First-principles data

formula; symmetry; system; method; remark; result; experimental value
ilmenite-type ZnSnO3; R-3; -; HISS; -; computed band-gap energy 4.42 eV; band gap = 3.7 eV (powder, optical absorption)
SrGa2B2O7; R32; -; HSE; -; computed band-gap energy 5.72 eV; -
Cs2RuClBr5; I4mm; -; mBEEF; -; largest single-site spin moment (m_max) 1.593 μB; -
Zr2Ni2Sn; Cmmm; -; RPA@r²SCAN; -; formation energy per atom -0.57 eV atom⁻¹; -
MgCdSeTe; Cc; -; GGA-PBEsol; -; "m_h* (harmonic average over directions) 0.304 mₑ; Hill shear modulus 13.79 GPa; polycrystalline Young's modulus (Hill) 37.42 GPa; Poisson's ratio from the Hill-averaged bulk and shear moduli 0.357; longitudinal wave velocity of the polycrystalline aggregate 3.624 km s⁻¹; transverse wave speed c_T in a polycrystalline solid 1.711 km s⁻¹"; -
Ta3Pd; Pm-3n; -; GGA-PBEsol; -; bulk modulus K 224 GPa; -
Cu2VS4; P-42m; +1.6% biaxial strain in the (001) plane; DFT-LDA; -; cell volume per atom 19.3 Å³ per atom; -
zinc-blende GaP; F-43m; -; DFT-LDA; -; computed minimum direct band gap 1.761 eV; smallest direct gap = 2.77 eV (E0 transition)
AgCuF6; P312; -; SevenNet-l3i5 (machine-learned potential); -; "Hill shear modulus 19.33 GPa; polycrystalline Young's modulus (Hill) 51.57 GPa; elastic constant C11 69.57 GPa; elastic constant C12 37.06 GPa; elastic constant C13 43.19 GPa; elastic constant C33 85.15 GPa"; -
InAl2N3; P-3m1; at 6 GPa; ωB97X; -; computed minimum direct band gap 9.370 eV; -
Ta3B2S; P63/mmc; -; MACE-MPA-0 (machine-learned potential); -; "elastic constant C44 165.4 GPa; Poisson's ratio from the Hill-averaged bulk and shear moduli 0.264; longitudinal wave velocity of the polycrystalline aggregate 5.780 km s⁻¹; transverse wave speed c_T in a polycrystalline solid 3.271 km s⁻¹; θ_D from elastic constants 458.5 K"; -
In5P3AsSb; R3m; -; PET-MAD-S 1.6 (machine-learned potential); without LO-TO splitting; highest-frequency Γ mode without LO–TO splitting 326 cm^-1; -